First-principles data

Pb2MgMoO6 (I4/m, no. 87) was studied in PBEsol, where its ΔEf equals -1.9 eV atom⁻¹.

A neutral Al vacancy in Mo6AlSi (Pm-3) (32-atom cell) was studied in PBE, where its average outward relaxation of the first-neighbor shell around the defect equals -0.048 Å and its maximum displacement of a host atom from its unrelaxed position equals 0.049 Å.

A sheet of Ta2Nb2Se3STe4 was studied in PBE+rVV10L, where its calculated electronic band gap equals 0.0 eV.

Within SCAN, a Ni atom occupying a Co lattice site in CoAgAl2 (P4/mmm, no. 123) (with 25% nickel and -3% equibiaxial strain parallel to (001) in the ordered crystal's frame) (remark: doubtful) is found to have a cell spin magnetic moment of 2.01 μ_B.

Within r2SCAN+SOC, the (010) surface of MoAg (P21/m) (8.2 Å film) is found to have a D(E) averaged from about 0.2 eV below to about 0.2 eV above EF of 0.555 states/eV per atom.

Si substituting for Al in YAl2 (Fd-3m) (1 in 16) was studied in revTPSS, where its D(E) averaged from about 0.4 eV below to about 0.4 eV above EF equals 0.471 states/eV per atom.

Within vdW-DF2, a neutral vacancy on the S sublattice (site 3 of 3) in ordered WS1.5Se0.5 (P3m1, no. 156) (24-atom cell, μi = μi(pure element)) (remark: doubtful: it includes the strain energy of another functional's geometry) is found to have a ΔEf of 2.5 eV.

Within MACE-MPA-0 (machine-learned potential), MnCoPdNi (Pmm2, no. 25) is found to have an incompressibility of 163 GPa.

Ge3Sn (Cm) was studied in LDA, where its D(E) averaged from about 0.4 eV below to about 0.4 eV above EF equals 0.080 states/eV per atom.

A (111) film of AlCu3 (about 8 Å thick, with Fe for the outermost Al) was studied in PBE (remark: doubtful), where its D(E) averaged from about 0.2 eV below to about 0.2 eV above EF equals 0.804 states/eV per atom.

Within PBE, the (11-20) surface of vanadium nitride (VN) (P6_3/mmc, no. 194) (5.5 Å thin film) is found to have a specific surface energy of 2.7 J m-2.

The (001) surface of Hf2ZrC3 (Immm, no. 71) (4.9 Å thin film) was studied in PBEsol, where its specific surface energy equals 4.0 J m-2.

Within MACE-MPA-0 (machine-learned potential), the (100) surface of Cu3In2AlO6 (C2/m, no. 12) (10.1 Å thin film) is found to have a specific surface energy of 1.2 J m-2.

Within LDA, the (110) surface of CoNiSi2 (Pmm2) (8.6 Å film) (remark: doubtful: it includes the strain energy of another functional's geometry) is found to have a specific surface energy of 1.7 J m-2.

Within PBEsol, VNiSi (F-43m, no. 216) (remark: doubtful) is found to have a D(E) averaged from about 0.4 eV below to about 0.4 eV above EF of 1.001 states/eV per atom and a spin polarisation in the vicinity of the Fermi level of 62.54 %.

Within PBEsol, a sheet of Sc4Sb4SeS5Te6 is found to have a nearest-neighbor distance averaged over all atoms of 2.677 Å, a vertical distance between the top and bottom atoms of 6.894 Å, a unit cell dimension a of 7.838 Å, a lattice parameter b of 14.05 Å, an average nearest-neighbor distance around Se (CN = 3) of 2.727 Å and an average nearest-neighbor distance around S (CN = 3) of 2.606 Å.

A Sb atom occupying a Bi lattice site in CuBi (P6_3/mmc, no. 194) (1 of 16 replaced) was studied in PBEsol (remark: doubtful: the average over energy may be far from the value at the Fermi level itself, and can even change the other way), where its D(E) averaged from about 0.4 eV below to about 0.4 eV above EF equals 0.412 states/eV per atom.

Within r2SCAN, Li4Fe4S4Te3Se (P3m1) is found to have a D(E) averaged from about 0.4 eV below to about 0.4 eV above EF of 0.585 states/eV per atom.

Within PBE, the (110) surface of NiFe (P4/mmm, no. 123) (6.9 Å thin film) (remark: doubtful: it includes the strain energy of another functional's geometry) is found to have a specific surface energy of 2.4 J m-2.

A neutral B interstitial in MoN (P63/mmc) (32-atom cell) was studied in r2SCAN, where its D(E) averaged from about 0.4 eV below to about 0.4 eV above EF equals 0.347 states/eV per atom.

Within PBEsol, the (11-20) surface of ordered In0.75Al0.25P (P3m1, no. 156) (10.2 Å thin film) is found to have a nearest-neighbor distance averaged over all atoms of 2.454 Å, a geometric slab thickness excluding atomic radii of 8.746 Å and a shortest interatomic distance of 2.307 Å.

The (001) surface of manganese disulfide (MnS2) (Pa-3, no. 205) (5.4 Å thin film) was studied in PBEsol, where its net spin moment equals 1.0 Bohr magnetons per atom.

Within rev-vdW-DF2, a 2D slab of α-germanium selenide (Pnma, no. 62) (N = 3 layers) is found to have a valence band maximum below the vacuum level of 4.7 eV. As measured, GeSe (orthorhombic (GeS-type, Pnma)) has an ionisation energy of 5.47 eV (photoemission).

Within PBE0@PBE, the (0001) surface of β-Ge3N4 (P63/m) (4.6 Å film) is found to have a conduction band minimum below the vacuum level of 5.0 eV.

A 2D slab of 2H-WSSe (P6_3mc, no. 186) (layer count 1) was studied in PBE (remark: doubtful), where its valence band maximum below the vacuum level equals 5.8 eV.

The (110) surface of ZrSi2 (Cmcm) (7.1 Å film) was studied in PBEsol, where its D(E) averaged from about 0.2 eV below to about 0.2 eV above EF equals 0.404 states/eV per atom.

Zr6CoAlGa (P-6, no. 174) was studied in MACE-MPA-0 (machine-learned potential), where its incompressibility equals 108 GPa.

A B atom occupying a Sn lattice site in zinc-blende Sn0.5Ge0.5 (1 of 16 replaced) was studied in PBEsol (remark: doubtful), where its D(E) averaged from about 0.4 eV below to about 0.4 eV above EF equals 0.120 states/eV per atom.

The (100) surface of PtNiGe2 (Pmn2_1, no. 31) (7.2 Å thin film) was studied in PBEsol, where its nearest-neighbor distance averaged over all atoms equals 2.381 Å, its geometric slab thickness excluding atomic radii equals 5.630 Å and its shortest interatomic distance equals 2.304 Å.

K4Ag2SbAs (Amm2, no. 38) was studied in PBE, where its incompressibility equals 18 GPa.

The (001) surface of m-zirconia (7.8 Å thin film) was studied in r2SCAN, where its nearest-neighbor distance averaged over all atoms equals 2.003 Å, its geometric slab thickness excluding atomic radii equals 7.226 Å and its shortest interatomic distance equals 1.977 Å.

Within PET-MAD-S 1.6 (machine-learned potential), a neutral vacancy on the Co sublattice in β-cobalt aluminide (32-atom host supercell, Al-rich regime) is found to have a ΔEf of 0.1 eV.